DFT results

NaScO2 [P63/mmc] was studied in PET-OMat-S (machine-learned potential), where its average lattice thermal conductivity at room temperature equals 9.620 W/(m K), its lattice thermal conductivity perpendicular to the c axis at room temperature equals 11.65 W/(m K), its lattice thermal conductivity parallel to c (300 K) equals 5.564 W/(m K) and its directionally averaged lattice thermal conductivity at room temperature without isotope scattering equals 9.623 W/(m K).
wurtzite MgTe (+1.5% shear, axes [11-20] and [0001]) was studied in PET-OMat-S (machine-learned potential), where its average lattice thermal conductivity at room temperature equals 11.26 W/(m K), its lattice thermal conductivity perpendicular to the c axis at room temperature equals 10.76 W/(m K), its lattice thermal conductivity parallel to c (300 K) equals 12.25 W/(m K) and its directionally averaged lattice thermal conductivity at room temperature without isotope scattering equals 11.70 W/(m K).
As measured, unstrained SnO2 (P42/mnm) has a thermal conductivity of 30.3 W/(m K) (ceramic, 311 K, 98% SnO2, bulk density 6.62 g/cm3). As measured, unstrained SnO2 (rutile, P42/mnm) has a thermal conductivity of 55 W/(m K) (in the basal plane). As measured, unstrained SnO2 (tetragonal, P42/mnm) has a thermal conductivity of 51.4 W/(m K) (single crystal, along c, 298 K, laser flash). Within PET-OMat-S+D3(BJ) (machine-learned potential), cassiterite (SnO2) (biaxially strained by -0.75% in the (100) plane) is found to have an average lattice thermal conductivity at room temperature of 38.61 W/(m K), a lattice thermal conductivity perpendicular to the c axis at room temperature of 31.98 W/(m K), a lattice thermal conductivity parallel to c (300 K) of 51.86 W/(m K) and a directionally averaged lattice thermal conductivity at room temperature without isotope scattering of 40.81 W/(m K).
CuAu-ordered Al0.5Ga0.5N was studied in DFT (PBEsol), where its average lattice thermal conductivity at room temperature equals 136.1 W/(m K), its lattice thermal conductivity perpendicular to the c axis at room temperature equals 148.9 W/(m K) and its directionally averaged lattice thermal conductivity at room temperature without isotope scattering equals 145.2 W/(m K).
CaMgS2 [R-3m, rhombohedral] was studied in PET-MAD-S 1.6 (machine-learned potential), where its average lattice thermal conductivity at room temperature equals 10.14 W/(m K), its lattice thermal conductivity perpendicular to the c axis at room temperature equals 9.439 W/(m K), its lattice thermal conductivity parallel to c (300 K) equals 11.53 W/(m K) and its directionally averaged lattice thermal conductivity at room temperature without isotope scattering equals 10.57 W/(m K).
As measured, unstrained Ga2O3 (β, C2/m) has a thermal conductivity of 0.2 W/(cm K). beta-Ga2O3 [C2/m] (-0.8% uniaxial strain along [100]) was studied in PET-MAD-S 1.6 (machine-learned potential), where its average lattice thermal conductivity at room temperature equals 16.31 W/(m K) and its directionally averaged lattice thermal conductivity at room temperature without isotope scattering equals 16.48 W/(m K).
GaB2N2P [I-4m2, tetragonal] was studied in PET-OMat-S (machine-learned potential) (remark: doubtful), where its average lattice thermal conductivity at room temperature equals 30.34 W/(m K), its lattice thermal conductivity perpendicular to the c axis at room temperature equals 34.67 W/(m K), its lattice thermal conductivity parallel to c (300 K) equals 21.66 W/(m K) and its directionally averaged lattice thermal conductivity at room temperature without isotope scattering equals 31.59 W/(m K).
Within DFT (PBEsol), Cd2SO [Pmc21, orthorhombic] is found to have an average lattice thermal conductivity at room temperature of 5.039 W/(m K) and a directionally averaged lattice thermal conductivity at room temperature without isotope scattering of 5.160 W/(m K).
Within r2SCAN meta-GGA, ordered Mg0.5Zn0.5O [P-4m2, tetragonal] (biaxially strained by +1% in the (001) plane) is found to have an average lattice thermal conductivity at room temperature of 32.31 W/(m K), a lattice thermal conductivity perpendicular to the c axis at room temperature of 37.12 W/(m K), a lattice thermal conductivity parallel to c (300 K) of 22.70 W/(m K) and a directionally averaged lattice thermal conductivity at room temperature without isotope scattering of 34.55 W/(m K).
Measurements on unstrained Mg2SiO4 (forsterite, Pnma) find a thermal conductivity of 5.15 W/(m K) (295 K) and a thermal conductivity of 3.3 W/(m K) (ceramic). Mg2SiO4 [Fd-3m] (+1.5% uniaxial strain along [111]) was studied in PET-MAD-S 1.6 (machine-learned potential), where its average lattice thermal conductivity at room temperature equals 26.14 W/(m K), its lattice thermal conductivity perpendicular to the c axis at room temperature equals 26.07 W/(m K), its lattice thermal conductivity parallel to c (300 K) equals 26.27 W/(m K) and its directionally averaged lattice thermal conductivity at room temperature without isotope scattering equals 26.85 W/(m K).
Within PET-OMat-S (machine-learned potential), half-Heusler YPtSb is found to have an average lattice thermal conductivity at room temperature of 4.380 W/(m K) and a directionally averaged lattice thermal conductivity at room temperature without isotope scattering of 4.395 W/(m K).
As measured, BeO (P63mc) has a thermal conductivity of 250 W/(m K) (substrate) and a thermal conductivity of 370 W/(m K) (bromellite, in the basal plane). Within PET-OMAD-S (machine-learned potential), wurtzite BeO [P63mc] is found to have an average lattice thermal conductivity at room temperature of 346.6 W/(m K), a lattice thermal conductivity perpendicular to the c axis at room temperature of 347.9 W/(m K), a lattice thermal conductivity parallel to c (300 K) of 344.0 W/(m K) and a directionally averaged lattice thermal conductivity at room temperature without isotope scattering of 353.6 W/(m K).
As measured, Cu2ZnSnS4 (I-4) has a thermal conductivity of 4.72 W/(m K) (300 K) and a thermal conductivity of 5.1 W/(m K) (single crystal, 295 K, 3-omega method). Within PET-OMat-S (machine-learned potential), kesterite-type Cu2ZnSnS4 is found to have an average lattice thermal conductivity at room temperature of 7.723 W/(m K), a lattice thermal conductivity perpendicular to the c axis at room temperature of 7.816 W/(m K), a lattice thermal conductivity parallel to c (300 K) of 7.536 W/(m K) and a directionally averaged lattice thermal conductivity at room temperature without isotope scattering of 7.797 W/(m K).
ordered Cd0.5Hg0.5S [Pmc21, orthorhombic] was studied in PET-OMAD-S (machine-learned potential), where its average lattice thermal conductivity at room temperature equals 1.588 W/(m K) and its directionally averaged lattice thermal conductivity at room temperature without isotope scattering equals 1.602 W/(m K).
Within PET-MAD-S 1.6 (machine-learned potential), CuInSSe [I212121, orthorhombic] is found to have an average lattice thermal conductivity at room temperature of 5.220 W/(m K) and a directionally averaged lattice thermal conductivity at room temperature without isotope scattering of 5.248 W/(m K).
Within PET-OMat-S (machine-learned potential), Li3As [P63/mmc, hexagonal] is found to have an average lattice thermal conductivity at room temperature of 2.910 W/(m K), a lattice thermal conductivity perpendicular to the c axis at room temperature of 2.893 W/(m K), a lattice thermal conductivity parallel to c (300 K) of 2.944 W/(m K) and a directionally averaged lattice thermal conductivity at room temperature without isotope scattering of 2.922 W/(m K).